{"formula": "Ga₂AlNP₂", "sg": "Cm", "case": "point defect In_{Ga} (site 1 of 4), 1-in-12 replacement", "xc": "PBE0+SOC", "calculated max. energy gap near EF [eV]": 1.448, "calculated E_gap (HOMO-LUMO) [eV]": 1.448}
{"formula": "MgPbSSe", "sg": "P6̄m2", "case": "neutral point defect Se_{Pb}, 32-atom host supercell", "xc": "GW (G0W0 from PBE)", "calculated max. energy gap near EF [eV]": 1.151, "calculated E_gap (HOMO-LUMO) [eV]": 1.151}
{"formula": "Al2PAs", "sg": "P-4m2", "xc": "HSE06 hybrid DFT", "calculated max. energy gap near EF [eV]": 1.925, "calculated E_gap (HOMO-LUMO) [eV]": 1.925}
{"formula": "HfSn3S6Se2", "sg": "Pm", "case": "neutral S vacancy (site 5 of 6), 24-atom cell", "xc": "HISS", "calculated max. energy gap near EF [eV]": 1.327, "calculated E_gap (HOMO-LUMO) [eV]": 1.327}
{"formula": "TlMnSbI₆", "sg": "P312", "case": "neutral point defect V_{I}, 27-atom host supercell", "xc": "SCAN0", "remark": "doubtful", "calculated max. energy gap near EF [eV]": 1.760, "calculated E_gap (HOMO-LUMO) [eV]": 1.760, "total magnetization of the cell [μ_B]": 16}
{"formula": "rock-salt InN", "sg": "Fm3̄m", "case": "point defect Se_{In}, 1-in-16 replacement", "xc": "r2SCAN meta-GGA", "calculated max. energy gap near EF [eV]": 0.376, "calculated E_gap (HOMO-LUMO) [eV]": 0.000, "experiment": "undoped InN (P63mc): band gap 0.7 eV (approximate)"}
{"formula": "CdHgZn₂Se₄", "sg": "P4̄2m", "case": "neutral point defect Cdᵢ, 32-atom host supercell", "xc": "DFT-LDA", "calculated max. energy gap near EF [eV]": 0.583, "calculated E_gap (HOMO-LUMO) [eV]": 0.583}
{"formula": "K₂PdF₃Cl", "sg": "Amm2", "case": "point defect Ag_{Pd}, 1-in-4 replacement", "xc": "r2SCAN meta-GGA", "remark": "doubtful", "calculated max. energy gap near EF [eV]": 1.942}
{"formula": "delafossite ScCuO2", "sg": "R-3m", "xc": "mTASK", "calculated max. energy gap near EF [eV]": 3.152, "calculated E_gap (HOMO-LUMO) [eV]": 3.152, "experiment": "optical gap 3.88 eV (3-layer polytype, powder, UV-vis absorption spectra)"}
{"formula": "Mg₂Si₂PAs₃", "sg": "C2", "xc": "DD-RSH-CAM", "calculated max. energy gap near EF [eV]": 1.908, "calculated E_gap (HOMO-LUMO) [eV]": 1.908}
{"formula": "Sr₂CaMoN₄", "sg": "Pmn2₁", "case": "neutral point defect V_{Sr}, 32-atom host supercell", "xc": "HSEsol", "calculated max. energy gap near EF [eV]": 2.091, "calculated E_gap (HOMO-LUMO) [eV]": 0.207, "total magnetization of the cell [μ_B]": 2, "maximum local spin moment [μ_B]": 0.446}
{"formula": "SnSSe", "sg": "R3m", "case": "point defect Te_{Se} (site 2 of 2), 1-in-8 replacement", "xc": "HSE06 hybrid DFT", "calculated max. energy gap near EF [eV]": 0.820, "calculated E_gap (HOMO-LUMO) [eV]": 0.820, "experiment": "SnSSe (alloy, P-3m1): band gap 1.59 eV (nanostructure, diffuse reflectance)"}
{"formula": "YSc3In2N6", "sg": "P-3m1", "xc": "HSE06 hybrid DFT", "calculated max. energy gap near EF [eV]": 1.968, "calculated E_gap (HOMO-LUMO) [eV]": 1.968}
{"formula": "orthorhombic MgSiN₂", "sg": "Pna2₁", "case": "point defect Lu_{Mg}, 1-in-8 replacement", "xc": "DD-RSH-CAM", "calculated max. energy gap near EF [eV]": 4.785, "calculated E_gap (HOMO-LUMO) [eV]": 1.022, "total magnetization of the cell [μ_B]": 1, "maximum local spin moment [μ_B]": 0.154, "experiment": "undoped MgSiN2 (Pna21): band gap 5.6 eV (X-ray emission and absorption)"}
{"formula": "InGaAl₃N₅", "sg": "Cm", "case": "neutral point defect V_{N} (next to 2 Al and 2 Ga), 30-atom host supercell", "xc": "r2SCAN+rVV10", "remark": "doubtful", "calculated max. energy gap near EF [eV]": 2.321}
{"formula": "ordered In₀.₅Ga₀.₅F₃", "sg": "R3̄", "xc": "optB88-vdW", "calculated max. energy gap near EF [eV]": 4.004, "calculated E_gap (HOMO-LUMO) [eV]": 4.004}